Simulation summary

At the r2SCAN+D3(BJ) level, PbH₃Br [No. 36] shows a direction-averaged hole mass mh (harmonic mean) of 1.146 m_e.

At the DFT-PBEsol level, CaYSeS [No. 99] shows a compression modulus of 75 GPa.

According to vdW-DF3-opt1, Ti₂MoGa₂ [No. 127] has a mean atomic volume of 15.4 Å^3/atom.

According to EAM (force field), Au3Ag7 [C2/m] has a compression modulus of 117 GPa.

At the DFT-r2SCAN level, WCo₄Al [No. 216] (remark: doubtful) shows a mean atomic volume of 12.0 Å^3/atom.

According to DFT (LDA), Sr₂Ge₃O₈ [No. 12] (remark: doubtful: it includes the strain energy of another functional's geometry) has a formation enthalpy of -2.51 eV atom⁻¹.

According to DFT-r2SCAN, InBi [P4/mmm] (at 2 GPa) (remark: doubtful) has an avg. Fermi velocity vF of 9.125 10⁵ m/s.

According to DFT-HSE06, CoRh₃Bi₄S₄ [No. 146] has a computed VBM–CBM gap of 0.93 eV.

According to DFT-r2SCAN, Fe₅Co₂Pd [No. 119] has a magnetic moment of 2.23 Bohr magnetons per atom.

According to DFT-PBEsol, LiN₃ [No. 166] (remark: without LO-TO splitting) has a highest optical phonon frequency at Γ of 2277 cm^-1. As measured, LiN3 (C2/m) has a highest zone-centre phonon of 2092 cm⁻¹ (infrared-active asymmetric azide stretch).

At the DFT (LDA) level, PdTe [P63mc] (remark: doubtful: it includes the strain energy of another functional's geometry) shows a formation enthalpy of -0.01 eV atom⁻¹. Experiment gives PdTe (kotulskite, P63/mmc) a formation enthalpy of -37.7 kJ/mol (298.15 K).

According to DFT-PBEsol, Ba₂CaAu [No. 59] ((100) plane strained biaxially by -0.8%) has a near-Fermi-level density of states (DOS, window half-width ≈ 0.2 eV) of 1.084 states/eV per atom, an energy difference ΔE with respect to the unstrained lattice of 0.543 meV per atom and an average in-plane stress (tensile positive) of -0.230 GPa.

According to DFT-PBEsol, Lu₃ScO₆ [No. 148] has a me* of 0.45 m_e.

According to vdW-DF-cx, ScV2Ga4 [I4/mmm] (remark: doubtful: it includes the strain energy of another functional's geometry) has a formation enthalpy of -0.43 eV atom⁻¹.

At the DFT-PBEsol level, Mn₂CoGe [No. 123] ((001) plane strained biaxially by -1.5%) shows a local orbital moment on the most magnetic species of 0.019 Bohr magnetons, an energy difference ΔE with respect to the unstrained lattice of 4.903 meV per atom and an average in-plane stress (tensile positive) of -4.205 GPa.

At the rev-vdW-DF2 level, VHfTaS₆ [No. 148] (R3̄ site ordering, fraction of unlike pairs = 0%) shows a near-Fermi-level density of states (DOS, window half-width ≈ 0.4 eV) of 0.479 states/eV per atom, a spin polarisation in the vicinity of the Fermi level of 40.10 %, a maximum local spin moment of 1.289 Bohr magnetons and a ΔE vs. R3 order of 9.956 meV per atom.

At the DFT-HSE06 level, In₅Ga₂BN₈ [No. 156] shows a computed VBM–CBM gap of 0.78 eV.

According to DFT-r2SCAN, CoNiSi₂ [No. 4] ((010) plane strained biaxially by +3.6%) has a distance from Ni to its farthest first-shell neighbor of 2.838 Å and a (010) out-of-plane strain of -2.776 %.

At the MACE-MPA-0 (machine-learned potential) level, CoSnAl₂ [No. 63] (at the lattice parameters of CoGaAl₂) shows a compression modulus of 196 GPa.

At the DFT-r2SCAN level, Ag3Ga2 [P-3m1] shows a near-Fermi-level density of states (DOS, window half-width ≈ 0.2 eV) of 0.264 states/eV per atom.

According to DFT-r2SCAN, YCoGa₅ [No. 123] ((001) plane strained biaxially by +0.75%) has a near-Fermi-level density of states (DOS, window half-width ≈ 0.2 eV) of 0.255 states/eV per atom, an energy difference ΔE with respect to the unstrained lattice of 0.948 meV per atom and an average in-plane stress (tensile positive) of 1.399 GPa.

At the DFT-r2SCAN level, NbV₃Mo₂Si₂ [No. 25] ([010] axis strained uniaxially by +1%) shows a mean atomic volume of 14.1 Å^3/atom.

At the DFT-HSE06 level, Y₂Co₅P₂ [No. 123] shows a magnetic moment of 0.60 Bohr magnetons per atom.

According to DFT-HSE06, YCu₂BiO₂Se₂ [No. 8] has a mean atomic volume of 16.8 Å^3/atom.

According to optPBE-vdW, Ti₉Al₃CN₂ [No. 164] has a computed VBM–CBM gap of 0.00 eV.

According to DFT-PBEsol, brownmillerite-type Sr₂In₂O₅ ([010] axis strained uniaxially by -1%) has a me* of 0.30 m_e.

At the rVV10 level, C₂H₉N₄S₄P [No. 9] (remark: doubtful) shows a direction-averaged hole mass mh (harmonic mean) of 2.567 m_e.

According to BEEF-vdW, Al2TeSe [P-3m1] has a formation enthalpy of -0.52 eV atom⁻¹.

According to DFT-PBEsol, Ge₂ZrSnO₆ [No. 123] has a formation enthalpy of -1.62 eV atom⁻¹.

According to DFT-r2SCAN, Pb₄SnS₃Se₂ [No. 139] has a cell length a of 4.269 Å, a unit-cell edge length c of 30.14 Å, a mass per unit volume of 7.267 g cm⁻³ and an average nearest-neighbor distance of 2.961 Å.

At the DFT-PBEsol level, Y3As2Bi [P-3m1] (P3m1 order with 17% unlike pairs) shows a mean atomic volume of 25.8 Å^3/atom.

At the DFT-r2SCAN level, low-temperature monoclinic BaBiO3 [P21/c] (+2% biaxial strain in the (001) plane) shows a computed VBM–CBM gap of 0.25 eV.